{"formula": "CGe3HfNbSi2", "sg": "Cm, No. 8", "xc": "DFT-PBEsol", "mean atomic volume [Å³ per atom]": 16.5}
{"formula": "GaS4SrTl", "sg": "P4/nbm, No. 125", "xc": "DFT-r2SCAN", "mean atomic volume [Å³ per atom]": 25.1}
{"formula": "SrLaAg2Ge2", "sg": "P-3m1", "xc": "r2SCAN+SOC", "mean atomic volume [Å³ per atom]": 25.0}
{"formula": "AuLuSi", "sg": "P63/mmc, No. 194", "experiment": "AuLuSi (P-6m2): volume 18.79 Å³/atom (diffraction)", "xc": "TM", "mean atomic volume [Å³ per atom]": 19.0}
{"formula": "PtSnO", "sg": "P3m1", "xc": "r2SCAN+rVV10", "mean atomic volume [Å³ per atom]": 16.0}
{"formula": "CuV", "sg": "Pm-3m, No. 221", "xc": "MS1", "mean atomic volume [Å³ per atom]": 12.6}
{"formula": "AsBaK", "sg": "F-43m, No. 216", "xc": "DFT-PBEsol", "mean atomic volume [Å³ per atom]": 38.2}
{"formula": "MgPbSSe5Sn4", "sg": "Pm, No. 6", "xc": "DFT-PBEsol", "mean atomic volume [Å³ per atom]": 25.6}